First-principles data

We ran SevenNet-0 (machine-learned potential) on tetragonal CoNi₃Ge₂Si₂ (P4mm, tetragonal) (-1.6% uniaxial strain along [001]) and found that its average volume per atom is 12.3 Å3/atom.

When trigonal Pd₂Pb₃ (P-3m1, trigonal) is calculated with GGA-PBE, the average volume per atom is 24.9 Å3/atom.

When orthorhombic AgMg₂GaS₄ (Pmn2₁, orthorhombic) is calculated with r²SCAN, the CBM effective mass is 0.24 mₑ.

When monoclinic In₆Se₇ (P2₁/m, monoclinic) (+2.4% biaxial strain in the (001) plane, other dimensions held) is calculated with r²SCAN, the theoretical energy band gap is 0.43 eV. As measured, unstrained In6Se7 (monoclinic, In6Te7 type, P21/m) has a band gap of 0.34 eV (indirect).

When matlockite PbFCl is calculated with GGA-PBE, the theoretical minimum direct band gap is 3.514 eV. Experimentally, it has a band gap of 5.2 eV (single crystal, reflection spectroscopy).

We ran CHGNet 0.3.0 (machine-learned potential) on SnSiO4 (P-421m) and found that its average volume per atom is 10.1 Å3/atom.

When CsBa2PI2 (P-6m2) (+3.38% shear strain between [0001] and [11-20]) is calculated with optB86b-vdW, the CBM effective mass is 0.40 mₑ.

When trigonal Ga₄TeSe₂S (P3m1, trigonal) is calculated with PBE0@PBE, the theoretical energy band gap is 1.70 eV.

We ran MEAM (force field) on Pd (-3% biaxial strain in the (001) plane) and found that its average volume per atom is 14.5 Å3/atom. Measurements on unstrained Pd (Fm-3m) find a volume of 14.71 Å³/atom (diffraction).

When tetragonal Ca₂ZrTiO₄S₂ (I4mm, tetragonal) (on the lattice of Pb2ZrTiO4S2) is calculated with LDA (remark: without LO-TO splitting), the ω_max(Γ) is 716 cm⁻¹.

When orthorhombic Ta₂Si₂CGe₃ (Cmm2, orthorhombic) (on the lattice of Pb2Si2CGe3) is calculated with LDA, the density of states N(E) averaged over approximately EF ± 0.4 eV is 0.558 states/eV per atom.

When Au2Ag7Sn3 (Amm2) is calculated with PET-OMAD-S (machine-learned potential), the compression modulus is 93 GPa.

When TiN (+1.5% uniaxial strain along [111]) is calculated with MEAM (force field), the lowest optical-branch frequency at the BZ center (negative for an imaginary mode) is 461.5 cm⁻¹.

When tetragonal SrTiO₃ (P4mm, tetragonal) is calculated with HSE, the theoretical minimum direct band gap is 3.803 eV. In the lab, SrTiO3 (perovskite, Pm-3m) shows a smallest direct gap of 3.75 eV (ellipsometry).

When orthorhombic Fe₄Co₂PtNi (Amm2, orthorhombic) (-2.4% uniaxial strain along [100]) is calculated with GGA-PBEsol, the maximum first-shell bond length around cobalt is 2.887 Å and the average lateral strain is 0.820 %.

We ran GGA-PBEsol on monoclinic MnCoFe₂ (C2/m, monoclinic) (remark: doubtful) and found that its average volume per atom is 10.3 Å3/atom.

We ran GGA-PBEsol on cubic HgCr₂S₄ (Fd-3m, cubic) (-1% uniaxial strain along [110]) (remark: doubtful: the k-mesh, or the interpolation on it, may be too coarse) and found that its net magnetization is 0.85 μB per atom. Measurements on unstrained HgCr2S4 (spinel, Fd-3m) find a saturation moment per atom of 0.757 μB (4 K).

When orthorhombic Ba₂InSbSe₅ (Cmc2₁, orthorhombic) (-3% biaxial strain in the (001) plane) is calculated with CHGNet 0.3.0 (machine-learned potential), the energy relative to the unstrained structure is 3.693 meV atom⁻¹ and the avg. in-plane stress (+ = tension) is -0.629 GPa.

When hexagonal GdCuSn (P6₃mc, hexagonal) (+2% uniaxial strain along [1-100]) is calculated with GGA-PBEsol (remark: doubtful), the density of states N(E) averaged over approximately EF ± 0.2 eV is 0.208 states/eV per atom and the DOS spin polarization near EF is 27.45 %.

When δ-ZrH₂ (Fm-3m, cubic) is calculated with GGA-PBE, the average volume per atom is 9.2 Å3/atom. In experiments on ZrH2 (I4/mmm), the volume is 9.25 Å³/atom (diffraction).

When tetragonal ordered Mg₀.₅Zn₀.₅O (I-42d, tetragonal) (+1% biaxial strain in the (100) plane, other dimensions held) is calculated with HSE06@PBE, the theoretical energy band gap is 3.72 eV. Experimentally, Mg0.5Zn0.5O (alloy) has a band gap of 4.5 eV (film, metastable solid solution).

We ran PET-OMAD-S (machine-learned potential) on B2 TaRu and found that its formation energy is -0.30 eV atom⁻¹.

We ran PET-OMat-S (machine-learned potential) on Ag (Im-3m) and found that its average volume per atom is 17.9 Å3/atom. Experiment gives Ag (Fm-3m) a volume of 16.87 Å³/atom (diffraction).

When a 2D slab of GeSb₂Se₄ is calculated with HSE06@PBE (remark: doubtful: the step to a band edge, which was taken from another method's bands, may not hold here), the theoretical energy band gap is 0.44 eV.